Calculated properties

r2SCAN+U run on SrCaCrNbO₆ in Pc, no. 7 finished: calculated minimum direct energy gap = 2.71 eV
DFT-r2SCAN run on Ca3AlAs3 in Pnma finished: calculated minimum direct energy gap = 1.08 eV
DFT-r2SCAN run on Ag₈SF₆ in R3̄, no. 148 finished: calculated minimum direct energy gap = 0.51 eV
DFT-r2SCAN run on Ba₂Lu₂O₅ in Ima2, no. 46 finished: calculated minimum direct energy gap = 2.61 eV
DFT-r2SCAN run on KMoO₂(PO₄) in Fddd, no. 70 finished: calculated minimum direct energy gap = 3.16 eV
r2SCAN+U run on BaMgCoF6 in C2/c finished: calculated minimum direct energy gap = 4.00 eV
DFT-r2SCAN run on Nd₃MnGaS₇ in P6₃, no. 173 (remark: 4f levels left out) finished: calculated minimum direct energy gap = 2.00 eV
DFT-r2SCAN run on K₂C₃O₃N₃H in Cmcm, no. 63 finished: calculated minimum direct energy gap = 4.96 eV [expt.: optical gap = 4.94 eV (UV absorption cut-off edge)]